trigonal LuAgCdSe₃ in No. 156 was studied in DFT-PBEsol, where its formation energy equals -0.88 eV/atom. Within DFT (r2SCAN), Al6SiP in Fm-3m is found to have a formation energy of 0.18 eV/atom. Within DFT (r2SCAN), orthorhombic Li₂PdCu in No. 71 is found to have a formation energy of -0.23 eV/atom. Within r²SCAN+rVV10, orthorhombic Li₂Hg₃PbBi₄ in No. 47 is found to have a formation energy of -0.13 eV/atom. trigonal Sc₂In₄O₉ in No. 165 was studied in DFT (r2SCAN), where its formation energy equals -2.48 eV/atom. Within r²SCAN+rVV10, monoclinic ZnC₂N₃ in No. 12 is found to have a formation energy of 0.29 eV/atom. Within r²SCAN+rVV10, trigonal KSrIr in No. 164 is found to have a formation energy of -0.16 eV/atom. When PrCd3 (Fm-3m) is measured, the formation enthalpy is -155.2 kJ/mol, or -0.4021 eV/atom (298 K, solution calorimetry in liquid Sn). Within DFT (r2SCAN), cubic PrCd₃ in No. 225 is found to have a formation energy of -0.36 eV/atom.